At the DFT-PBEsol level, MgAgLuB6 in Amm2 shows a ΔH_f of -0.1 eV/atom.
According to PET-OMat-S (machine-learned potential), ZnNiAs2Te2 in Pmn21 (remark: doubtful: it relaxed to a cell whose proportions differ from the given one's by over 8%) has a ΔH_f of -0.1 eV/atom.
According to PBE+D3(BJ), a nanosheet of BiSbSe2Te in R3m (layer number N = 1) has a ΔH_f of -0.2 eV/atom.
At the vdW-DF2 level, TiSi3O8 in Immm (remark: doubtful: it includes the strain energy of another functional's geometry) shows a ΔH_f of -2.7 eV/atom.
At the DFT-PBEsol level, Ga3Rb in I-4m2 (remark: doubtful: it includes the strain energy of another functional's geometry) shows a ΔH_f of -0.2 eV/atom.
According to DFT-PBEsol, Ga3BP4 in P-43m has a ΔH_f of -0.3 eV/atom.
According to DFT-PBEsol, MoSeTe in R3m (remark: doubtful: it includes the strain energy of another functional's geometry) has a ΔH_f of -0.5 eV/atom.
At the PET-MAD-S 1.6+D3(BJ) (machine-learned potential) level, tetragonal InAgSe2 shows a ΔH_f of -0.5 eV/atom. Measurements on it find a formation enthalpy of -241.8 kJ/mol, or -0.6265 eV/atom.
At the DFT-PBE level, M-TaYO4 shows a ΔH_f of -3.2 eV/atom. As measured, it has a formation enthalpy of -2067 kJ/mol (powder, 298 K, oxide melt solution calorimetry).
According to DFT (r2SCAN), Cd2ZnSeTe2 in P3m1 (remark: doubtful: it includes the strain energy of another functional's geometry) has a ΔH_f of -0.6 eV/atom.
According to RPBE, In2GaScO6 in R3 (remark: doubtful: it includes the strain energy of another functional's geometry) has a ΔH_f of -1.9 eV/atom.
According to DFT (LDA), a nanosheet of ZrHf2Se6 in C2/m (layer number N = 1) (remark: doubtful: it includes the strain energy of another functional's geometry) has a ΔH_f of -1.3 eV/atom.